First-principles data

## Ni2IO6 [C2]
r²SCAN+U, Reuss's bound at 300 K results
Reuss bulk modulus at 300 K by r2SCAN+U: 130.3 GPa

## Mn2TiO4 [P4322]
r²SCAN+U, Reuss's bound at 300 K results
Reuss bulk modulus at 300 K by r2SCAN+U: 149.8 GPa

## lead nickel fluoride (PbNiF₆) [R3̄]
r²SCAN+U, Reuss's bound at 300 K results
Reuss bulk modulus at 300 K by r2SCAN+U: 21.4 GPa

## PbVO3 [P4mm]
r²SCAN+U, Reuss's bound at 300 K results
Reuss bulk modulus at 300 K by r2SCAN+U: 43.6 GPa

## calcite-type FeBO₃
r²SCAN+U, Reuss's bound at 300 K results
Reuss bulk modulus at 300 K by r2SCAN+U: 181.5 GPa
experiment: bulk modulus 200.1 GPa (rhombohedral calcite-type, low-pressure high-spin, single crystal, 298 K, single-crystal XRD)

## MgV4O10 [P-1]
r²SCAN+U, Reuss's bound at 300 K results
Reuss bulk modulus at 300 K by r2SCAN+U: 67.4 GPa

## BaMn₂O(PO₄)₂ [C2]
r²SCAN+U, Reuss's bound at 300 K results
Reuss bulk modulus at 300 K by r2SCAN+U: 55.9 GPa

## CaNiSi2O6 [C2/c]
r²SCAN+U, Reuss's bound at 300 K results
Reuss bulk modulus at 300 K by r2SCAN+U: 113.4 GPa
experiment: bulk modulus 124 GPa (single crystal, single-crystal X-ray P-V data to 7.76 GPa)

## Cu7Mn11O24 [P1]
r²SCAN+U, Reuss's bound at 300 K results
Reuss bulk modulus at 300 K by r2SCAN+U: 152.6 GPa